DFT results

hexagonal Cu2 Sn2 Y1 Zr1 in #187 / optB88-vdW / V/N 20.5 A^3/atom
MgY2Au in P4/mmm / MACE-MPA-0 (machine-learned potential) / V/N 25.4 A^3/atom
monoclinic Ga2 Na2 S3 Se1 in #5 / HSE06 (remark: without LO-TO splitting) / top zone-centre optical mode 371 cm⁻¹
wolframite-type NiMoO4 in P2/c, -3% biaxial strain in the (001) plane, other dimensions held / HSE06 (remark: not the ground state) / calculated VBM–CBM gap 2.73 eV; vs measured: unstrained NiMoO4 (P2/c): band gap 1.7 eV (polycrystal, 295 K, optical reflectance edge)
trigonal Al1 As2 B3 P2 in #156, +1% (0001) biaxial strain / r²SCAN / unit cell dimension a 3.439 Å / unit cell dimension c 11.63 Å / theoretical density 3.779 g/cm3 / average nearest-neighbour interatomic distance 2.065 Å / shortest center-to-vertex distance in the B coordination polyhedron 1.983 Å / maximum distance from B to its first-shell neighbors 2.109 Å
cubic Ga1 Pd2 Zr1 in #225 / r²SCAN / formation enthalpy -0.75 eV per atom
tetragonal La1 Pt1 Si1 in #109, (001) in-plane biaxial strain of -1.5%, no out-of-plane cell relaxation / r²SCAN+SOC / DOS near E_F (about ±0.2 eV) 0.570 states/eV per atom / E_strain 7.856 meV atom⁻¹ / direction-averaged in-plane stress σ_ip (positive for tension) -3.921 GPa
CoSiO3 in Pmma / r²SCAN+rVV10 / net spin moment 0.60 μB/atom
orthorhombic Ba2 O5 W1 in #62, uniaxial strain ∥ [001]: +3%, transverse dimensions constant / PBEsol / minimum optical phonon frequency ω_min at the Γ point (imaginary modes negative) 41.73 cm⁻¹ / average electronic part of the relative permittivity 4.560 / directionally averaged long-wavelength refractive index 2.135
trigonal Mg1 O1 in #156, applied [1-100]–[11-20] shear of +3.6% / PET-OMat-S (machine-learned potential) / E_strain 2.509 meV atom⁻¹ / shear stress component 1.806 GPa
VHfNbC3 in P-3m1 / PET-OMAD-S (machine-learned potential) / single-crystal elastic constant C44 198.6 GPa / Poisson's ratio (Hill) 0.234 / polycrystalline longitudinal sound velocity 7.283 km s⁻¹ / S-wave velocity of the polycrystalline material 4.294 km s⁻¹ / elastic Debye temperature θ_D 644.7 K
cubic Al1 Au1 Sc1 Zn1 in #216 / PET-OMAD-S (machine-learned potential) / K_0 104 GPa
monoclinic Al1 As2 Ga1 in #8 / PBEsol+D3(BJ) / V/N 22.4 A^3/atom
tetragonal Au1 La2 Li1 O2 Te2 in #115, +0.75% (001) biaxial strain / MACE-MPA-0 (machine-learned potential) / V/N 21.9 A^3/atom
Pt2Co3 in R-3m, on the lattice of Pt2Cu3 / HISS / calculated VBM–CBM gap 0.00 eV
AuCu2VSe4 in P-42m / r²SCAN / V/N 23.4 A^3/atom